Simulation summary

| Formula | Space group | System | Method | Remark | Result | observed |
|---|---|---|---|---|---|---|
| B1 ScN | - | - | PW91 | - | energy of formation -2.00 eV per atom | formation enthalpy = -75 kcal/mol (298 K) |
| InGaMgO₄ | R3m | +3% biaxial strain in the (0001) plane, other dimensions held | DFT (PBEsol) | - | static permittivity 11.1 | - |
| Cd4S2TeSe | Amm2 | - | TPSS | doubtful: it includes the strain energy of another functional's geometry | energy of formation -0.53 eV per atom | - |
| β-Ga₂Se₃ | - | -0.75% biaxial strain in the (001) plane | DFT (PBEsol) | - | volume 24.2 Å³ per atom | unstrained Ga2Se3 (Cc): volume = 24.56 Å³/atom (diffraction) |
| Ba₃SrTa₂O₉ | P6₃/mmc | - | rSCAN | - | hole mass (harmonic mean over directions) 2.593 m_e | - |
| HfTaCN | P3m1 | - | DFT (PBE) | - | resistivity times mean free path, ρλ (in the basal plane) 30.10 10⁻¹⁶ Ω m²; resistivity times mean free path, ρλ (along c) 12.59 10⁻¹⁶ Ω m² | - |
| MnFePtAl | F4̄3m | - | DFT (PBEsol) | - | elastic constant C12 183.2 GPa; elastic constant C44 132.3 GPa; largest spin moment on one atom 2.896 μB; Poisson's ratio (Hill average) 0.323; longitudinal speed of sound in a polycrystal 5.475 km/s; transverse speed of sound in a polycrystal 2.799 km/s | - |
| AlB₅N₆ | Amm2 | at 3 GPa | PBE+D3(BJ) | - | calculated band gap 1.90 eV | - |
| Li₂SnTeO₆ | R3 | - | DFT (PBE) | - | mean electron mass 0.48 electron masses | - |
| SnTi3Se8 | P-4 | - | PET-MAD-S 1.6 (machine-learned potential) | - | volume 30.1 Å³ per atom | - |
| LuInO₃ | C2/m | - | SevenNet-0 (machine-learned potential) | - | energy of formation -2.59 eV per atom | - |
| KMnH3 | Pm-3m | on the lattice of RbMnH3 | DFT (PBEsol) | - | calculated band gap 1.16 eV | - |
| WS₂ | P6₃/mmc | +2% uniaxial strain along [11-20], other dimensions held | hybrid DFT (HSE06) | - | calculated band gap 1.43 eV | WS2 (layered van der Waals crystal, P63/mmc): band gap = 1.4 eV (300 K, ionic liquid-gated ambipolar transistor transfer curves) |
| ordered W₀.₂₅Mo₀.₇₅Se₂ | Imm2 | - | rev-vdW-DF2 | - | calculated band gap 0.83 eV | - |
| InGaCuO₄ | R3m | +2% uniaxial strain along [0001], other dimensions held | PW91 | - | calculated band gap 0.00 eV | - |
| ordered Zr₀.₅Ti₀.₅O₂ | Pc | -1.2% biaxial strain in the (010) plane | CHGNet 0.3.0 (machine-learned potential) | - | energy relative to the unstrained cell 2.260 meV/atom; mean in-plane stress, positive in tension -2.667 GPa | - |
| MnFe₂Ni₉ | P3̄m1 | -0.75% uniaxial strain along [1-100] | MEAM (force field) | - | volume 11.2 Å³ per atom | - |
| PdPtNi₆ | Pmm2 | - | PET-OMat-S (machine-learned potential) | - | lowest optical phonon at the zone centre (negative if imaginary) 99.80 cm⁻¹ | - |
| Sr₃SiSe | P3m1 | - | PET-OMat-S (machine-learned potential) | - | lowest optical phonon at the zone centre (negative if imaginary) 40.98 cm⁻¹ | - |
| Zr₂PtAg | P4/mmm | - | PET-OMat-S (machine-learned potential) | - | lowest optical phonon at the zone centre (negative if imaginary) 67.59 cm⁻¹ | - |
| NaLiBa₂P₂ | P6̄2m | - | PET-OMat-S (machine-learned potential) | - | elastic constant C44 25.60 GPa | - |
| K₂AgInCl₆ | Fm3̄m | - | hybrid DFT (HSE06) | - | calculated smallest direct gap 2.313 eV | - |
| hcp Cd | - | - | DFT (r2SCAN) | - | density of states within about 0.2 eV of the Fermi level 0.240 states/eV per atom; mean Fermi velocity 13.38 10⁵ m/s | - |
| Co₂Al | P3̄m1 | - | DFT (LDA) | - | density of states within about 0.2 eV of the Fermi level 1.281 states/eV per atom; spin polarisation near the Fermi level -54.47 %; largest spin moment on one atom 1.573 μB | - |